First-principles data

At the r2SCAN0 level, tetragonal ordered Hf0.875Zr0.125O2 (I-4m2, tetragonal) shows a theoretical bandgap energy of 7.38 eV. According to hybrid DFT (HSE06), monoclinic InAsTe3 (Cm, monoclinic) has a theoretical bandgap energy of 0.00 eV. In the lab, Si0.5Ge0.5 (alloy, amorphous) shows an optical gap of 1.45 eV (film, hydrogenated a-Si,Ge:H, about 50 at.% Ge, glow discharge, Tauc plot). According to TASK, zinc-blende GeSi (F-43m) has a theoretical bandgap energy of 1.11 eV. At the hybrid DFT (HSE06) level, In8Te12Se3 (C2/c) shows a theoretical bandgap energy of 1.62 eV. According to B3LYP, monoclinic In8CrSi7O28 (Cm, monoclinic) has a theoretical bandgap energy of 3.65 eV. At the hybrid DFT (HSE06) level, orthorhombic K2CdO2 (Pbcn, orthorhombic) shows a theoretical bandgap energy of 2.78 eV. According to hybrid DFT (HSE06), ZnPt(CN)4 (P42/mcm) has a theoretical bandgap energy of 5.52 eV. According to hybrid DFT (HSE06), Mg2Ga2SeS4 (P-3m1) has a theoretical bandgap energy of 1.34 eV. At the DD-RSH-CAM with spin-orbit coupling level, cubic ordered Mg0.75Hg0.25Se (P-43m, cubic) shows a theoretical bandgap energy of 2.90 eV. According to hybrid DFT (HSE06), rhombohedral PaNBr (R-3m, rhombohedral) has a theoretical bandgap energy of 0.76 eV. At the hybrid DFT (HSE06) level, tetragonal Ca2Ni7ZnP3 (I-4m2, tetragonal) shows a theoretical bandgap energy of 0.00 eV. According to DFT (r2SCAN), monoclinic AuSc7B24O48 (C2, monoclinic) has a theoretical bandgap energy of 1.86 eV. In the lab, GdMnO3 (Pnma) shows a band gap of 1.2 eV (UV-visible absorption). According to hybrid DFT (HSE06), GdMnO3 (Pnma) has a theoretical bandgap energy of 1.80 eV. In experiments on RuSe2 (Pa-3), the band gap is 0.9 eV. At the hybrid DFT (HSE06) level, RuSe2 (Pnnm) shows a theoretical bandgap energy of 1.38 eV. According to r2SCAN+rVV10, rhombohedral TlSmS2 (R-3m, rhombohedral) (remark: 4f levels left out) has a theoretical bandgap energy of 1.77 eV. According to hybrid DFT (HSE06), monoclinic potassium lanthanum tungstate (C2/m, monoclinic) has a theoretical bandgap energy of 5.24 eV.